Computed values

compound	space group	case	functional	remark	computed band-gap energy [eV]	measured
orthorhombic Ba2 O6 Sc1 Ta1	Pmm2	(010) biaxial strain, ε = -3%	PBE	-	1.18	unstrained Ba2 O6 Sc1 Ta1 (Fm-3m): band gap = 4.66 eV (powder, diffuse reflectance)
orthorhombic Ag1 Li1 S1	Cmcm	+2% (010) biaxial strain, out-of-plane dimension fixed	PBEsol	-	1.50	-
CaCdZn2O4	Amm2	+1.5% biaxial strain in the (010) plane	GW (G0W0@PBE)	-	1.65	-
VTaSi2	Cmmm	-	PBEsol	-	0.00	-
InGaN2	P3m1	+1.5% biaxial strain in the (0001) plane, other dimensions held	LDA	-	0.38	In0.5Ga0.5N (alloy, wurtzite, P63mc): band gap = 1.75 eV (film, 295 K, optical absorption)
tetragonal Co2 Gd1 Si2	I4/mmm	uniaxially strained by +2.4% along [001]	PBE	-	0.00	-
simple cubic Sb	-	at p = 8 GPa	r²SCAN+D3(BJ)	-	0.00	Sb (amorphous) at ambient pressure: band gap = 0.1 eV
brannerite-type CdV2O6	C2/m	+3% biaxial strain in the (010) plane	HSEsol	-	3.71	-
Zn2CdGa2GeO8	Cm	-	HSE06@PBE	-	2.25	-
orthorhombic Al4 As2 P1 Sb1	Pmm2	-	PBE0@PBE	-	2.07	-
delta-Pd2Al3	P-3m1	(11-20) biaxial strain, ε = -1.5%	PBEsol	-	0.00	-
ZnSe2	Pa-3	on the lattice of CdSe2	LDA	-	0.37	-
triclinic As1 Bi1 Cl12 Li2	P-1	-	r²SCAN+SOC	-	0.63	-
cubic Cl6 Cs1 Rb1 Zr1	F-43m	-	LDA	-	3.43	-
LiSe2O2Cl	Imm2	-	PBE+D3(BJ)	doubtful	0.61	-
trigonal In4 S1 Se2 Te1	P3m1	-	HSEsol	-	0.82	-
monoclinic Nb1 Se5 Ta1	Cm	uniaxially strained by -1.5% along [001]	HSE06@PBE	doubtful: the step to a band edge, which was taken from another method's bands, may not hold here	1.04	-
trigonal Cd1 Mg1 O6 Zn4	P3m1	(0001) biaxial strain, ε = -0.8%	HSE06@PBE	-	1.87	-
Na6CdBr8	Fm-3m	-	HSE06	-	4.68	-
cubic Cd1 Ga4 Mg1 O8	F-43m	uniaxially strained by -2% along [110]	PBEsol	-	2.24	-
YInAlN3	P4mm	-	WC	doubtful: the gap is so narrow that the bands may be crossed or inverted	0.13	-
cubic Ba1 O6 Pb1 Sn2	Fm-3m	-	SCAN	-	1.21	-
hexagonal Co1 Li1 O2	P63mc	-	HSE06	-	4.08	-
trigonal Al5 Ga1 N6	P3m1	-	LDA	-	2.84	-